crystal  space group  system  method  remark  volume [Å3/atom]  observed
Sc3ZnIn3Si2  P-62m  -  hybrid DFT (HSE06)  -  19.7  -
Cd2SeTe  I-42d  -  DFT (PBEsol)  -  31.0  -
Sr3Zn  P4/mmm  -  DFT (PBEsol)  -  39.3  -
Nb6RuAu  Pm-3  -  hybrid DFT (HSE06)  -  17.1  -
InAlP2  P-4m2  -  DFT (LDA)  -  22.3  -
Ta2WVC4  Cmmm  -  DFT (r2SCAN)  -  10.5  -
Sn4S5  I4/m  +2.4% biaxial strain in the (110) plane  hybrid DFT (HSE06)  doubtful: the cells may differ in a second way, such as a distortion that only some of them made, so their differences needn't come from the stated change  25.4  -
Nb2Ti3Mn  R-3m  -  HSEsol  -  15.6  -
Cd3N2  C2/m  -  HSEsol  -  14.6  -
MgZrRuRh  P4mm  -  TM  -  16.1  -
HfPt2Zn  P4/mmm  -  DFT (r2SCAN)  -  16.1  -
Cu2In  Cmcm  -  DFT (PBEsol)  -  14.7  -
LiTiPdTl  F-43m  -  BEEF-vdW  -  16.9  -
ZrVS4  P2/m  -  rVV10  -  20.4  -
O3-NaCoO2  -  -  DFT (PBEsol)  -  9.3  -
YNiSb  P63/mmc  -  DFT (PBEsol)  -  20.4  YNiSb (F-43m): volume = 20.96 Å³/atom (diffraction)